First-principles data

Crystal; Space group; Case; Method; Result; experiment
Zr4AlC2As; P-6m2; in the unit cell of Zr4SnC2As; DFT (PBEsol); "resistivity from phonons at 300 K (in the basal plane) 28.37 μΩ cm; resistivity from phonons at 300 K (along c) 84.97 μΩ cm; electron-phonon coupling constant λ 0.460; electrons' mean free path at 300 K 4.541 nm"; -
Al3PAs2; P3m1; on the lattice of Al3PSb2; B1WC; theoretical band gap 1.89 eV; -
Ba2CuO3; Immm; biaxially strained by +1.5% in the (001) plane, cell otherwise fixed; PBEsol+DMFT; "largest lasting moment of a d shell in the paramagnet 0.047 μB; largest instantaneous moment of a d shell 0.677 μB; mass enhancement of the quasiparticles 1.168"; -
CuPbGeAs3; P1; -; MACE-MPA-0 (machine-learned potential); "transverse speed of sound in a polycrystal 1.524 km/s; elastic Debye temperature 174.3 K"; -
AuIn3As2Te2; P-4m2; -; r2SCAN+D4+SOC; volume 30.5 Å³ per atom; -
LaZn2GaGe; Imm2; -; PET-MAD-S 1.6 (machine-learned potential); "shear modulus (Hill average) 35.34 GPa; Young's modulus (Hill average) 91.03 GPa; Poisson's ratio (Hill average) 0.288; longitudinal speed of sound in a polycrystal 4.107 km/s; transverse speed of sound in a polycrystal 2.241 km/s; elastic Debye temperature 276.7 K"; -
AlB3P2Sb2; Cmm2; -; RPA@r2SCAN; energy of formation 0.09 eV per atom; -
Ta6Cu3Ag; Amm2; -; PET-OMAD-S (machine-learned potential); volume 15.8 Å³ per atom; -
TaP; R3m; -; DFT (r2SCAN); "resistivity times mean free path, ρλ (in the basal plane) 12.30 10⁻¹⁶ Ω m²; resistivity times mean free path, ρλ (along c) 24.57 10⁻¹⁶ Ω m²"; -
Ni2Ga2Ge; P-3m1; -; DFT (r2SCAN); resistivity times mean free path, ρλ (along c) 21.52 10⁻¹⁶ Ω m²; -
Ca2AuBi; Fm-3m; -; DFT (r2SCAN); lowest optical phonon at the zone centre (negative if imaginary) 35.64 cm⁻¹; -
fluorite-type NiSi2; -; -; PBEsol+DMFT; "largest lasting moment of a d shell in the paramagnet 0.033 μB; largest instantaneous moment of a d shell 0.971 μB; mass enhancement of the quasiparticles 1.060"; -
LaPtSi; I4_1md; biaxially strained by -1.5% in the (001) plane, cell otherwise fixed; SCAN+rVV10; "density of states within about 0.2 eV of the Fermi level 0.616 states/eV per atom; energy relative to the unstrained cell 8.359 meV/atom; mean in-plane stress, positive in tension -4.131 GPa"; -
chalcopyrite CdGeAs2; I-42d; +1.2% shear strain between [001] and [110]; DFT (r2SCAN); "mean distance to the nearest neighbour 2.493 Å; shortest distance from Ge to its first shell of neighbours 2.440 Å; longest distance from Ge to its first shell of neighbours 2.452 Å"; -
Ru2Si3; P6_3/mmc; -; rMS-RPBEl; volume 14.8 Å³ per atom; Ru2Si3 (P-4c2): volume 13.47 Å³/atom (diffraction)
SrCu5; F-43m; -; mBEEF; volume 15.5 Å³ per atom; SrCu5 (P6/mmm): volume 16.21 Å³/atom (diffraction)